Computed values

| formula | symmetry | case | theory | remark | result | expt. |
|---|---|---|---|---|---|---|
| Zr8Ru3Pd | P4/mmm | - | HSE06 | - | density of states within about 0.4 eV of the Fermi energy 0.652 states/eV per atom | - |
| C6Al2Cl10N2S4 | P-1 | at 1.5 GPa | HSE06+D3 | - | mean atomic volume 20.5 Å³ per atom | C6Al2Cl10N2S4 (P-1) at ambient pressure: volume 22.63 Å³/atom (293 K, diffraction) |
| Co4PdNi | Cm | - | HSE06 | - | density of states within about 0.2 eV of the Fermi energy 0.332 states/eV per atom; near-EF spin polarization -36.92 %; max. atomic spin moment ms 2.175 μ_B | - |
| NiCu2Mn2O6 | R3 | - | r2SCAN | doubtful: it includes the strain energy of another functional's geometry | formation energy from the elements -1.38 eV per atom | - |
| SnCdTeSe | P4/mmm | - | PET-OMat-S (machine-learned potential) | - | shear modulus (VRH average) 22.37 GPa; VRH-averaged elastic modulus E 57.44 GPa; elastic tensor component C11 67.18 GPa; elastic tensor component C12 41.40 GPa; elastic tensor component C13 18.90 GPa; elastic tensor component C33 107.1 GPa | - |
| C4Se6 | P21/c | - | HSE06+D3(BJ) | - | calculated direct band gap 1.825 eV; mh* (harmonic average over directions) 1.384 m_e | - |
| RbAuF6 | R-3 | -0.5% (0001) biaxial strain | SevenNet-0 (machine-learned potential) | - | energy relative to the unstrained structure 0.087 meV/atom; mean in-plane stress (negative in compression) -0.159 GPa | - |
| Cs2NiBrCl5 | I4mm | - | PET-OMat-S (machine-learned potential) | - | incompressibility 11 GPa | - |
| Pd2TeSe6 | P-31m | - | HSE06 | - | shear modulus (VRH average) 19.51 GPa; VRH-averaged elastic modulus E 51.05 GPa; elastic tensor component C11 118.0 GPa; elastic tensor component C12 45.85 GPa; elastic tensor component C13 41.28 GPa; elastic tensor component C33 32.72 GPa | - |
| CaPtO3 | P6_3mc | - | r2SCAN+rVV10 | - | formation energy from the elements -1.59 eV per atom | - |
| Nb5W2 | R-3m | - | HSE06 | - | formation energy from the elements -0.02 eV per atom | - |
| W3Mo4 | Fmm2 | - | SCAN | - | calculated band gap Eg 0.00 eV | - |